crystal & space group & case & measured & method & remark & result \\
\hline
WCoNi6 & P4/mmm & - & - & EAM (force field) & - & volume per atom 11.3 Å³/atom \\
MgNi$_2$ & Pnma, No. 62 & - & - & AM05 & - & density of states within about 0.4 eV of the Fermi energy 1.065 states/eV per atom \\
Mg$_2$Sc$_2$Hf & I4/mmm, No. 139 & - & - & OFR2 & - & ΔH$_f$ -0.05 eV atom⁻¹ \\
Co$_3$Ni$_2$AgIn$_2$ & R3m, No. 160 & - & - & r²SCAN+rVV10 & - & density of states within about 0.2 eV of the Fermi energy 0.739 states/eV per atom; spin polarization near the Fermi level -60.26 %; max. atomic spin moment m$_s$ 1.842 Bohr magnetons \\
Mo$_3$WSe$_{12}$ & Cm, No. 8 & - & - & r2SCAN meta-GGA & doubtful: it includes the strain energy of another functional's geometry & ΔH$_f$ -0.17 eV atom⁻¹ \\
PdTe (palladium monotelluride) & Fm$\bar{3}$m, No. 225 & - & PdTe (P63/mmc): volume 21.17 Å³/atom (diffraction) & r²SCAN+rVV10 & - & volume per atom 21.4 Å³/atom \\
SnPb3S2SeTe & I4mm & - & - & r2SCAN meta-GGA & - & volume per atom 29.5 Å³/atom \\
C$_6$H$_4$F$_8$N$_2$O$_6$ & P$\bar{1}$, No. 2 & +0.8% equibiaxial strain in (100) & - & r²SCAN+D3(BJ) & doubtful & directionally averaged hole effective mass (harmonic mean) 6.391 m_e \\
Sr$_3$NbN$_3$ & Cmcm, No. 63 & - & - & PET-OMat-S (machine-learned potential) & - & volume per atom 20.4 Å³/atom \\
TiTaCo3Cu & R3m & - & - & DFT-LDA & - & calculated energy gap 0.00 eV \\
Au5Zn4Ge & P4/mmm & - & - & WC & - & density of states within about 0.2 eV of the Fermi energy 0.233 states/eV per atom \\
Al2SSe2 & Cc & - & - & PET-OMat-S (machine-learned potential) & - & bulk modulus B$_0$ 26 GPa \\